C6H8O2N3Cl (P21/c): calculated and measured properties

Volume. Measurements give 10.38 Å³/atom (298 K, diffraction). Calculations give 9.71 Å³/atom with r²SCAN+D4 and 9.47 Å³/atom with r²SCAN+rVV10.